1. Hf$_3$WS$_6$Se$_2$ in C2/m: vdW-DF (remark: doubtful: it includes the strain energy of another functional's geometry) formation energy per atom -1.35 eV atom⁻¹
2. In$_3$GaNAs$_3$ in R3m, at 2 GPa: DFT-r2SCAN volume 23.4 Å³ per atom
3. CrPt$_4$Zn in P4/mmm: PET-OMat-S (machine-learned potential) (remark: not the ground state) C$_{44}$ 88.30 GPa, ν (Hill average) 0.324, longitudinal sound velocity v$_l$ (polycrystalline) 4.224 km s⁻¹, isotropic aggregate V$_S$ 2.157 km s⁻¹, Debye temperature derived from elastic moduli 294.5 K
4. NaClF in I4/mmm, +1.6% biaxial strain in the (110) plane: DFT-HSE06 a-axis lattice constant 3.379 angstrom, cell parameter along the c axis 19.13 angstrom, crystal density 2.355 g/cm3, average nearest-neighbour interatomic distance 2.196 angstrom, smallest first-neighbour distance of sodium 2.301 angstrom, distance from Na to its farthest first-shell neighbor 2.422 angstrom
5. AgAuI$_4$ in C2/m: PET-MAD-S 1.6+D3(BJ) (machine-learned potential) volume 38.2 Å³ per atom
6. Ba2ZnAsSb in Cmc21: DFT-r2SCAN volume 34.6 Å³ per atom
7. LiBi2NbO6 in R3, R3 order with 50% unlike pairs: DFT-PBEsol crystal density 7.896 g/cm3, average nearest-neighbour interatomic distance 2.024 angstrom, a-axis lattice constant 5.665 angstrom, cell parameter along the c axis 27.87 angstrom
8. Br in C2/m, at 6 GPa: PET-OMat-S+D3(BJ) (machine-learned potential) volume 24.9 Å³ per atom; vs experimental value: Br (Cmce) at ambient pressure: volume 33.99 Å³/atom (250 K, diffraction)